Computed values

sphalerite-type cadmium(II) selenide, at 4 GPa | PET-OMAD-S (machine-learned potential) (remark: without LO-TO splitting) | highest-frequency Γ mode without LO–TO splitting 188 1/cm [experiment: CdSe (zincblende, F-43m) at ambient pressure: zone-centre TO phonon 169 cm⁻¹ (300 K)]
TiSi (titanium monosilicide) in Cmmm, orthorhombic | LDA | DOS within ~0.2 eV of EF 0.544 states/eV per atom
GaAl5N3As3 in P3m1, trigonal, with the lattice vectors of GaAl5N3P3 | MACE-MPA-0 (machine-learned potential) | polycrystalline shear modulus in the Voigt-Reuss-Hill approximation 33.78 GPa | Young's modulus (Voigt–Reuss–Hill average) 93.84 GPa | elastic stiffness coefficient c11 163.4 GPa | elastic stiffness coefficient c12 109.3 GPa | elastic stiffness coefficient c13 130.7 GPa | elastic stiffness coefficient c33 248.2 GPa
Cu3Au2Ag3Sn4 in P2/m, monoclinic | r2SCAN+rVV10 | calculated electronic band gap 0.00 eV
alpha-MnAs in P63/mmc | r2SCAN | magnetization M 1.82 μB/atom [experiment: saturation moment per atom 1.7 μB (NiAs type)]
MnCo3PbSn3 in R3, rhombohedral | MACE-MPA-0 (machine-learned potential) (remark: without LO-TO splitting) | highest-frequency Γ mode without LO–TO splitting 205 1/cm
CsGeCl3 (caesium germanium chloride) in Pm-3m, cubic, with the lattice vectors of CsGeBr3 | GW (G0W0 from LDA) | calculated electronic band gap 2.63 eV
BaMgFeH6 in F-43m, cubic | PBE | volume per atom 10.9 Å³/atom
Ge3Hf3N8 in P-6 | PBEsol | me* 0.33 m₀
AlB2Sb3 in Cmcm | rev-vdW-DF2 | volumetric mass density 4.575 g/cm^3 | ⟨dNN⟩ 2.226 angstrom | lattice parameter a 3.914 angstrom | cell parameter along the b axis 21.05 angstrom | lattice constant c 7.293 angstrom | average distance from the Sb site to its first coordination shell 2.195 angstrom
BiGaS3 in R3c, rhombohedral | PBEsol | enthalpy of formation -0.44 eV/atom
InBr in Cmcm | PBE | calculated electronic band gap 1.33 eV [experiment: band gap 2.13 eV (single crystal, 2 K, wavelength-modulated absorption)]
HfPtSi in F-43m, +2% uniaxial strain along [001] | GW (G0W0 from PBE) | calculated lowest direct band-gap energy E_dir 2.295 eV
WTe2 (tungsten telluride), 2D form, uniaxial strain εyy = +1%, y in-plane and ⊥ shortest lattice vector | PBEsol | DOS within ~0.2 eV of EF 0.173 states/eV per atom
InScO3 in P6_3/mmc, hexagonal | MACE-MPA-0 (machine-learned potential) | enthalpy of formation -2.66 eV/atom
GaAl2 in P-3m1, trigonal | r2SCAN | DOS within ~0.2 eV of EF 0.359 states/eV per atom | mean carrier speed at the Fermi energy 14.28 10⁵ m/s
AuZnH2 in P4/mmm, tetragonal | r2SCAN | enthalpy of formation 0.51 eV/atom
CsRbVO3 in Cmce, orthorhombic | PBE+U | volume per atom 22.2 Å³/atom
Co4HfTiGe4 in Cmmm | PBE | K0 158 GPa
coloradoite (mercuric telluride) | PBE (remark: doubtful) | aggregate compressional wave velocity VP 2.629 km/s | transverse acoustic velocity vT in polycrystalline form 1.296 km/s | Debye temperature from elastic constants 130.1 K [experiment: longitudinal speed of sound 2.76 km/s (298 K), Debye temperature 148 K (zincblende, calorimetric, low-temperature limit)]
L11 NiCu, biaxially strained by -1% in the (0001) plane | PBEsol (remark: doubtful) | DOS within ~0.2 eV of EF 0.812 states/eV per atom
InGaAl2O6 in R3, rhombohedral | PBEsol (remark: without LO-TO splitting) | highest-frequency Γ mode without LO–TO splitting 685 1/cm
Hf2TiN2O in I4/mmm, tetragonal | PBEsol | lattice parameter a 3.135 angstrom | lattice constant c 13.16 angstrom | volumetric mass density 11.52 g/cm^3 | ⟨dNN⟩ 2.174 angstrom | shortest N–neighbor distance in the first coordination shell 2.163 angstrom | largest N–ligand distance in the first coordination shell 2.232 angstrom
HfTaMoC3 in C2/m, monoclinic | PBE | volumetric mass density 12.01 g/cm^3 | ⟨dNN⟩ 2.230 angstrom | lattice parameter a 5.502 angstrom | cell parameter along the b axis 9.517 angstrom | lattice constant c 5.510 angstrom | cell angle beta (conventional cell) 109.5 degrees
Cs2AgAlH6 in Fm-3m, cubic | SevenNet-l3i5 (machine-learned potential) | lowest zone-center optical phonon frequency (negative if imaginary) -91.41 1/cm
VReS2Se2 in P-6m2, hexagonal | rev-vdW-DF2 | volumetric mass density 6.718 g/cm^3 | ⟨dNN⟩ 2.441 angstrom | lattice parameter a 3.286 angstrom | lattice constant c 12.14 angstrom | ⟨d⟩ from the V site to its 6 NNs 2.480 angstrom
Al2InGaTeSe3, 2D form, biaxial strain ε∥ = +1% | PBE (remark: doubtful) | CBM depth below vacuum 4.00 eV
Ruddlesden–Popper Sr3Ti2O7 in I4/mmm, tetragonal, under uniaxial strain of -2.4% in the [110] direction | PBE | ⟨ε⊥⟩ 0.608 %
HfZr2TiO8 in P-4m2, tetragonal | PBEsol+U | volume per atom 10.7 Å³/atom
InGaO3 in Cm, monoclinic, biaxially strained by +1.2% in the (001) plane | PBEsol | largest In–ligand distance in the first coordination shell 2.205 angstrom | strain component in the direction normal to (001) -0.575 %
Sc2O3 (scandium(III) oxide) in R-3c, rhombohedral, with the lattice vectors of Ga2O3 | PBEsol | static k value 13.8 [experiment: unstrained Sc2O3 (phase not stated): static permittivity 14 (single crystal, 298 K, 50 Hz to 50 kHz)]
Ge3Si11 in Imm2, +3% uniaxial strain along [100] | SevenNet-0 (machine-learned potential) | strain energy per atom 6.270 meV atom⁻¹ | stress along the uniaxial loading direction (positive for tension) 3.183 GPa